Calculated properties

Crystal, Symmetry, System, Method, Remark, Result, lab value
Pt, "R-3m, no. 166", +2% isotropic strain within the (0001) plane, r2SCAN, -, volume 15.6 Å³/atom, unstrained Pt (Fm-3m): volume 15.09 Å³/atom (diffraction)
NdSiO, "C2/m, no. 12", -, SevenNet-0 (machine-learned potential), not the ground state, formation energy -2.05 eV/atom, -
Hf2W3Ni, "C2, no. 5", P = 8 GPa, r2SCAN, -, density of states within about 0.2 eV of the Fermi level 0.766 states/eV per atom, -
Rh2CoAgAl4, "R-3m, no. 166", -, rev-vdW-DF2, -, calculated band gap 0.00 eV, -
URu2Si2, "I4/mmm, no. 139", -, PBEsol, not the ground state, density of states within about 0.4 eV of the Fermi level 1.417 states/eV per atom; largest spin moment on one atom 0.729 μB, "ordered moment 0.03 μB (CeCu2Si2 type, for U)"
Hf3Fe, "P4/mmm, no. 123", -, LAK, doubtful: it includes the strain energy of another functional's geometry, formation energy 0.12 eV/atom, -
stannite Cu2ZnGeSe4, I-42m, +1% biaxial strain in the (100) plane, CAM-B3LYP, -, volume 22.5 Å³/atom, unstrained Cu2ZnGeSe4 (I-42m): volume 21.73 Å³/atom (diffraction)
MnHg3Se4, "P-43m, no. 215", -0.5% isotropic strain within the (111) plane, PBEsol, -, net magnetic moment 0.62 μB/atom, -
L12 Pd3Sn, -, -, PBEsol+DMFT, -, largest lasting moment of a d shell in the paramagnet 0.019 μB; largest instantaneous moment of a d shell 0.673 μB; mass enhancement of the quasiparticles 1.027, -
Rb2PdH6, "Fm-3m, no. 225", -, PBEsol0, -, calculated smallest direct gap 5.199 eV; shear modulus (Hill average) 7.59 GPa; Young's modulus (Hill average) 19.57 GPa; elastic constant C11 25.39 GPa; elastic constant C12 10.55 GPa; elastic constant C44 7.70 GPa, -
PdTe, "Fm-3m, no. 225", -, PBEsol, -, density of states within about 0.2 eV of the Fermi level 0.609 states/eV per atom; mean Fermi velocity 9.518 10⁵ m/s, -
MgTe, "P42/mnm, no. 136", uniaxial [100] strain of +1%, RS-DDH, "doubtful: the k-points may have missed a band edge, or a crossing of bands", calculated band gap 3.59 eV, unstrained MgTe (F-43m): band gap 3.6 eV